Calculated properties

Compound	Symmetry	Case	Functional	Remark	Result	expt.
sphalerite-type cadmium selenide	-	-2.4% strain along [001], no Poisson relaxation	PW91	-	directionally averaged hole effective mass (harmonic mean) 0.138 mₑ; E_strained − E_unstrained 3.608 meV atom⁻¹; longitudinal stress in uniaxial tension (+) or compression (−) -1.395 GPa	unstrained CdSe (P63mc): hole mass 0.6 m_e
GaBAs2	P-4m2, No. 115	(001) in-plane biaxial strain of +1%	PBEsol0	-	calculated minimum vertical band gap 1.922 eV	-
Si2CSn	Fmm2, No. 42	+1% [001] uniaxial strain	DFT-PBEsol	-	polycrystalline shear wave velocity 3.547 km s⁻¹; elastic-constant Debye temperature T_D 443.3 K	-
epsilon-hafnium dihydride	-	(001) in-plane biaxial strain of +0.8%	DFT-PBEsol	-	ρ(300 K) 10.9 μΩ cm	-
ordered In0.5Sc0.5N	P-4m2, No. 115	-	DFT-PBEsol	without LO-TO splitting	highest optical phonon frequency at Γ 588 cm⁻¹	-
B3N2P	I-4m2, No. 119	(100) in-plane biaxial strain of -2%	DFT-PBEsol	-	isotropic shear modulus μ (Hill approximation) 266.8 GPa; VRH-averaged elastic modulus E 621.8 GPa; E_strained − E_unstrained 13.93 meV atom⁻¹; mean in-plane normal stress in the tension-positive convention -15.08 GPa; Poisson's ratio (Voigt–Reuss–Hill average) 0.165	-
c-boron arsenide	-	+1.6% biaxial strain in (111), no Poisson relaxation	PBE0	-	calculated band gap E_g 2.49 eV	unstrained BAs (zincblende, F-43m): band gap 1.83 eV (single crystal, UV-Vis transmission)
wurtzite MgSe	P63mc	at 1.5 GPa	DFT-PBE	-	mean atomic volume 26.6 Å³ per atom	-